Gd2OSe2 (Pnma): calculated and measured properties

Volume. Calculations give 21.82 Å³/atom with MACE-MPA-0+D3(BJ) (machine-learned potential), 22.37 Å³/atom with r²SCAN+rVV10, 21.92 Å³/atom with DFT (PBEsol) and 22.71 Å³/atom with DFT (r2SCAN). Measurements give 22.22 Å³/atom (153 K, diffraction).